SiGeN2O in P2_1 was studied in r²SCAN, where its highest Γ-point phonon frequency of the simulation cell equals 1011 cm^-1 and its excess enthalpy over a mechanical mixture of Cmc21 Si2N2O and Cmc21 Ge2N2O equals 2.638 meV per atom. A Bi atom occupying a Te lattice site in WSTe in P-6m2 (1/8 substitution) was studied in WC (remark: doubtful: it includes the strain energy of another functional's geometry), where its ΔE_sub equals 1.1 eV. In2GaAlSe6 in R3 was studied in PBE+D4+SOC, where its formation enthalpy equals -0.5 eV per atom. Within HSE06@PBE, a sheet of α-SnSe (4 monolayers) is found to have an E_vac − E_VBM of 4.6 eV. When SnSe (orthorhombic (GeS-type, Pnma)) is measured, the ionisation energy is 4.92 eV ((100) face, XPS secondary cut-off). Within vdW-DF-C09, a neutral missing As atom (site 2 of 2) in Cs3As5O9 in P31m (34-atom host supercell, chemical potentials taken from the elemental phases) (remark: doubtful: it includes the strain energy of another functional's geometry) is found to have a defect formation energy of 4.1 eV. The (110) surface of PbSn4Te5 in I4/mmm (6.4 Å film) was studied in RPBE, where its computed direct band gap equals 0.831 eV. Within RPBE, the (001) facet of lithium iodide LiI in Fm-3m (14.8-Å-thick slab) is found to have an E_vac − E_VBM of 5.8 eV. Experiment gives LiI (Fm-3m) an ionisation energy of 7.3 eV (photoemission threshold). Zn substituting for Al in Sc3Al2N5 in R-3m (16.7% Zn) was studied in PBEsol, where its a-axis length equals 3.074 Å, its unit-cell parameter c equals 37.27 Å, its average bond length at the dopant site (6 nearest neighbors) equals 2.206 Å and its relative change in volume per atom equals 1.158 %. Within MACE-MPA-0+D3(BJ) (machine-learned potential), a sheet of claudetite (As2O3) in P2_1/c (1-layer) is found to have a cleaving energy of 0.4 J/m². The (11-20) surface of InAlPSb in P3m1 (6.4 Å film) was studied in r2SCAN+D3(BJ), where its electron affinity (EA) equals 4.6 eV. the (110) NiPtGeSi surface in P4mm (4.8-Å-thick slab) was studied in PBE, where its WF equals 4.7 eV. Within r²SCAN, the (100) facet of vanadium cobalt nickel silicide VCoNiSi6 in I4mm (5.4-Å-thick slab) (remark: doubtful: it includes the strain energy of another functional's geometry) is found to have a surface energy σ of 1.7 J/m². ordered AlP0.25As0.75 in Cm was studied in PBE, where its ⟨ε∞⟩ equals 9.175 and its directionally averaged long-wavelength refractive index equals 3.029. Within r²SCAN, the (0001) rhombohedral In2O3 surface (4.9-Å-thick slab) is found to have an electron affinity (EA) of 4.1 eV. Measurements on In2O3 (Ia-3) find an electron affinity of 4.45 eV. Within vdW-DF2, Cu2SO4 in Fddd is found to have an effective mass of electrons of 0.67 mₑ. Within PBE, the (010) facet of sodium bismuth sulfide NaBiS2 in Fdd2 (8.7-Å-thick slab) is found to have an E_vac − E_VBM of 4.7 eV. A sheet of vanadium tin sulfide VSn2S6 in C2/m (1-layer) was studied in PBE, where its near-Fermi-level density of states (DOS, window half-width ≈ 0.2 eV) equals 0.367 states/eV per atom, its spin polarization around the Fermi energy equals 96.54 % and its highest spin moment of any atom equals 0.985 μB. A neutral missing Mg atom (site 2 of 2) in magnesium cadmium zinc oxide Mg4CdZnO6 in P2/m (24-atom host supercell, chemical potentials taken from the elemental phases) was studied in LDA (remark: doubtful: it includes the strain energy of another functional's geometry), where its defect formation energy equals 7.9 eV. The (110) facet of chromium titanium zirconium nitride CrTi3ZrN5 in I4mm (6.4-Å-thick slab) was studied in PBEsol, where its WF equals 3.0 eV. The (010) surface of In2Al2PAs3 in Cm (4.1 Å film) was studied in PBEsol, where its E_vac − E_VBM equals 5.5 eV. ordered NiGe0.25Si0.75 in R3 was studied in PBEsol, where its near-Fermi-level density of states (DOS, window half-width ≈ 0.4 eV) equals 0.381 states/eV per atom. Within PBE, the cesium indium iodide CsInI2 in P-3m1 is found to have a bulk modulus of 11 GPa. Cr3Si-type Nb3Sb was studied in SevenNet-0 (machine-learned potential), where its formation enthalpy equals -0.2 eV per atom. A neutral N interstitial in KCu4Se3 in P4/mmm (32-atom cell) was studied in PBEsol, where its near-Fermi-level density of states (DOS, window half-width ≈ 0.4 eV) equals 0.387 states/eV per atom. Within PBEsol, the (001) rock-salt YN surface (4.9-Å-thick slab) is found to have an average nearest-neighbor distance of 2.247 Å, a distance between the top and bottom atomic planes of the slab of 2.316 Å and a minimum nearest-neighbour distance of 2.247 Å. A (001) film of Mo-Ni compound MoNi (thickness ≈ 11 Å, indexed as {001} in the underlying tetragonal cell) was studied in WC, where its computed bandgap energy equals 0.0 eV. Within PBEsol, NiFe in Pmma is found to have an a-axis length of 4.068 Å, a b-axis lattice constant of 2.477 Å, a unit-cell parameter c of 4.317 Å, a density of 8.746 g/cm³, an average nearest-neighbor distance of 2.471 Å and a minimum nearest-neighbour distance of 2.471 Å. When NiFe (tetrataenite, P4/mmm) is measured, the density is 8.275 g/cm³ (calculated from cell). A sheet of SiGeC2 was studied in HSE06 (remark: doubtful: it includes the strain energy of another functional's geometry), where its ΔE_mix vs. isostructural 2D SiC and 2D GeC equals 6.223 meV per atom. A (001) film of cobalt phosphide CoP (ca. 11 Å thick, outermost phosphorus exchanged for arsenic) was studied in optB88-vdW, where its WF equals 5.0 eV. The (010) surface of WSiGe in Pmmn (12.1 Å film) was studied in r²SCAN, where its near-Fermi-level density of states (DOS, window half-width ≈ 0.2 eV) equals 0.541 states/eV per atom. Within SevenNet-0 (machine-learned potential), MgLa2TiO6 in P21/c is found to have a volume of 13 Å³ per atom. As measured, MgLa2TiO6 (P21/c) has a volume of 12.10 Å³/atom (diffraction). ordered GaTe0.25Se0.25S0.5 in P3m1 was studied in PBE+D3(BJ), where its computed largest gap near EF equals 0.414 eV and its computed energy gap between occupied and unoccupied states equals 0.414 eV.